Formula & Symmetry & System & Method & Remark & Average volume per atom [Å³ per atom] & lab value \\
\hline
GaAlN2 & No. 123 & (001) biaxial strain, ε = -1.6% & WC & - & 8.8 & - \\
Sr2TiZnO6 & No. 123 & - & GGA-PBEsol & - & 11.9 & - \\
rock-salt lanthanum monosulfide & No. 225 & - & LDA & - & 24.2 & volume 25.08 Å³/atom (diffraction) \\
PbTiO2Te & No. 123 & - & r²SCAN & - & 18.6 & - \\
CeOSe & No. 216 & - & GGA-PBEsol & - & 20.1 & - \\
Ti3Co3Ge2Si & P-6 & +2% biaxial strain in the (0001) plane & GGA-PBE & - & 13.8 & - \\
TaSbO5 & No. 6 & - & GGA-PBE & - & 14.1 & - \\
PtFe2 & No. 12 & - & GGA-PBE & - & 13.4 & - \\
monoclinic zirconia & No. 14 & (001) biaxial strain, ε = -2% & PET-OMat-S (machine-learned potential) & - & 11.8 & unstrained ZrO2 (P21/c): volume 11.73 Å³/atom (298 K, diffraction) \\
RbCuAlN2 & P-4m2 & - & PET-OMat-S (machine-learned potential) & - & 17.0 & - \\
zirconium disulfide & No. 141 & - & r²SCAN & - & 24.1 & - \\
Zr6BSn2 & P-62m & - & GGA-PBE & - & 20.9 & - \\
MgSi2 & R-3m & +1.6% uniaxial strain along [0001] & CHGNet 0.3.0 (machine-learned potential) & - & 19.9 & - \\
columbite-type tin dioxide & - & - & GGA-PBE & - & 12.4 & SnO2 (P42/mnm): volume 11.91 Å³/atom (diffraction) \\
Na2LiAg2F5 & No. 44 & external pressure of 6 GPa & PET-OMat-S (machine-learned potential) & - & 12.2 & - \\
EuTa2O6 & P4/mmm & - & PET-OMat-S (machine-learned potential) & - & 14.0 & EuTa2O6 (Pmmm): volume 13.02 Å³/atom (diffraction) \\
Ca2Cr2O5 & No. 55 & (001) biaxial strain, ε = +1% & PET-OMat-S (machine-learned potential) & not the ground state & 12.4 & - \\
Eu6Pt13Ga4 & Im-3m & - & PBE+U & - & 20.1 & - \\
lead sesquioxide & No. 63 & +1% axial strain in the [100] direction & GGA-PBEsol & - & 15.2 & unstrained Pb2O3 (P21/c): volume 15.28 Å³/atom (diffraction) \\
WMoN2 & No. 164 & (11-20) biaxial strain, ε = +2% & GGA-PBEsol & - & 10.1 & - \\
cadmium tin nitride & No. 156 & external pressure of 3 GPa & r²SCAN & - & 15.5 & - \\
Os4GeSi3 & No. 146 & (11-20) biaxial strain, ε = -1.5% & GGA-PBEsol & - & 13.4 & - \\
Cd2STe & No. 156 & (0001) biaxial strain, ε = +2% & PET-OMat-S (machine-learned potential) & - & 31.8 & - \\
La2FeNiGa4 & No. 38 & (001) biaxial strain, ε = +2.4% & GGA-PBE & - & 21.0 & - \\